DFT results

At the HSE06 level, LuKO2 [P6_3/mmc] (pressurized to 5 GPa) shows a cell volume per atom of 14.7 Å3/atom.
According to PBEsol, YInTe2 [Cccm] has a cell volume per atom of 29.0 Å3/atom.
At the PET-OMAD-S+D3(BJ) (machine-learned potential) level, NbTe4 (niobium tetratelluride) [P4/mcc] (uniaxial strain ε = +1.5% along [001]) shows a cell volume per atom of 26.9 Å3/atom. Measurements on unstrained NbTe4 (P4/mcc) find a volume of 27.67 Å³/atom (diffraction).
According to r²SCAN, Sn2Mn2Y [I4/mmm] (remark: not the ground state; doubtful) has a cell volume per atom of 22.5 Å3/atom.
At the PET-MAD-S 1.6 (machine-learned potential) level, CdNa2GeS4 [Pmn2_1] shows a cell volume per atom of 25.2 Å3/atom.
At the PBEsol level, Ga2AgPt4Fe [P4/mmm] (remark: not the ground state) shows a cell volume per atom of 14.6 Å3/atom.
According to r²SCAN, SnZnAg2SeTe3 [Cm] has a cell volume per atom of 30.6 Å3/atom.
According to AM05, tetragonal strontium stannate [I4/mcm] has a cell volume per atom of 13.5 Å3/atom. In the lab, SrSnO3 (Pnma) shows a volume of 13.13 Å³/atom (diffraction).
At the PBEsol level, Pt5Yb [Cm] (biaxially strained by -2% in the (001) plane) shows a cell volume per atom of 16.5 Å3/atom.
At the HSE06 level, MnTl2FCl3 [Immm] (remark: not the ground state) shows a cell volume per atom of 25.8 Å3/atom.
According to r2SCAN+D3(BJ), PbH3Br [Cmc21] (at 7.5 GPa) has a cell volume per atom of 14.5 Å3/atom.
At the PBE level, FeLu2As2 [Cmc2_1] shows a cell volume per atom of 19.6 Å3/atom.
At the r²SCAN level, Gd2S3-type yttrium oxide (uniaxial strain ε = -1% along [010]) shows a cell volume per atom of 12.7 Å3/atom. Experimentally, unstrained Y2O3 (Ia-3) has a volume of 15.07 Å³/atom (298 K, diffraction).
According to PBEsol, Ag2GeSSe2 [Cmc2_1] (biaxially strained by +1.2% in the (001) plane) has a cell volume per atom of 23.9 Å3/atom.
According to PBEsol, AlGaNi2CoFeNb2 [Pmm2] has a cell volume per atom of 12.8 Å3/atom.
According to r²SCAN, Hf3SiO [Cmcm] (pressurized to 3 GPa) has a cell volume per atom of 15.4 Å3/atom.
According to r²SCAN, Cu2CdGeS4 (copper cadmium germanium sulfide) [P1] has a cell volume per atom of 19.8 Å3/atom. In the lab, Cu2CdGeS4 (Pmn21) shows a volume of 19.85 Å³/atom (diffraction).
According to HSE06+D3, C6H6O4 [P2_1] (pressurized to 2 GPa) has a cell volume per atom of 8.5 Å3/atom. In experiments on C6H6O4 (P21) at ambient pressure, the volume is 9.73 Å³/atom (173 K, diffraction).
According to HISS, NiTa3W2 [Cm] has a cell volume per atom of 16.1 Å3/atom.
At the HSE06 level, AlZnNi4Ti2 [P-3m1] shows a cell volume per atom of 13.0 Å3/atom.
At the PBEsol+D3(BJ) level, Li2Au2La [I4/mmm] (biaxially strained by +0.8% in the (001) plane) shows a cell volume per atom of 19.5 Å3/atom.
At the HSE06 level, CuNb6AsP [P-6] (biaxially strained by -1.2% in the (0001) plane) shows a cell volume per atom of 16.2 Å3/atom.
At the r2SCAN+D3(BJ) level, S [P21/c] shows a cell volume per atom of 24.3 Å3/atom. Experimentally, it has a volume of 24.30 Å³/atom (diffraction).
At the r²SCAN level, Mg4Ba4AsP3O2 [Amm2] (biaxially strained by -4.5% in the (010) plane) shows a cell volume per atom of 20.8 Å3/atom.
According to PBEsol, Co5Ru3 [Cmmm] has a cell volume per atom of 11.3 Å3/atom.
According to MACE-MPA-0 (machine-learned potential), Pt2MgSi2 [Cmcm] has a cell volume per atom of 16.8 Å3/atom.
According to SevenNet-0 (machine-learned potential), Mn3CoNi12 [P4/mmm] has a cell volume per atom of 11.2 Å3/atom.
According to r²SCAN, Sr3RuFe2O9 [P-3m1] (-0.5% biaxial strain in the (11-20) plane) has a cell volume per atom of 11.7 Å3/atom.
At the r2SCAN-L level, Al2CuLiSe2S2 [C2] shows a cell volume per atom of 20.4 Å3/atom.
At the r2SCAN+D4 level, C18H8N4O2 [C2/m] shows a cell volume per atom of 9.6 Å3/atom. In experiments on it, the volume is 10.04 Å³/atom (296 K, diffraction).
According to BEEF-vdW, Cu3AsS4 [P-43m] (biaxially strained by -2% in the (111) plane) has a cell volume per atom of 18.8 Å3/atom. In the lab, unstrained Cu3AsS4 (Pmn21) shows a volume of 18.37 Å³/atom (diffraction).
At the SCAN level, BAl4As4Sb [I-4m2] shows a cell volume per atom of 22.1 Å3/atom.